First-principles data

r²SCAN+rVV10 gives Rb₇Th₂PSe₁₀ in Cm, No. 8 a calculated energy gap of 2.0 eV.
r²SCAN predicts that indium fluoride (InF₃) in R3̄c, No. 167 has a volume per atom of 15 Å^3/atom. Experiment gives it a volume of 15.19 Å³/atom (diffraction).
r²SCAN gives HfZrO4 in I-4m2 (temperature: 300) a largest principal value of the r2SCAN BTE lattice thermal conductivity tensor at 300 K of 17.39 W m⁻¹ K⁻¹, a κL (avg., isotopically pure, 300 K, r2SCAN-BTE) of 13.99 W m⁻¹ K⁻¹, a τ_4ph⁻¹/τ_tot⁻¹ for heat-carrying modes (r2SCAN-BTE, T = 300 K) of 10.5 %, a Λ at κ_cum/κL = 0.5 (r2SCAN phonon BTE, 300 K) of 38.4 nm, a phononic thermal conductivity κph parallel to the crystallographic a axis at 300 K from the BTE at the r2SCAN level of 17.39 W m⁻¹ K⁻¹ and a κL along b at 300 K (r2SCAN, phonon BTE) of 17.39 W m⁻¹ K⁻¹.
r²SCAN gives the (100) surface plane of calcium tin sulfide (Ca₃SnS₄) in Pm3̄m, No. 221 a surface energy γ of 0.4 J/m2.
r²SCAN predicts that the (10-2) surface of ZnSc8Hf6N15 in C2/m has an E_vac − EF of 2.0 eV.
r²SCAN predicts that the (010) surface of CaWO4 in Cmcm has a surface energy γ of 0.3 J/m2.
r²SCAN+rVV10 predicts that the (105) surface plane of AgInSiSe₄ in I4̄, No. 82 has a surface energy γ of 0.5 J/m2.
GGA-PBEsol predicts that scandium molybdenum technetium carbide (Sc₅MoTcC₇) in Amm2, No. 38 has a volume per atom of 12 Å^3/atom.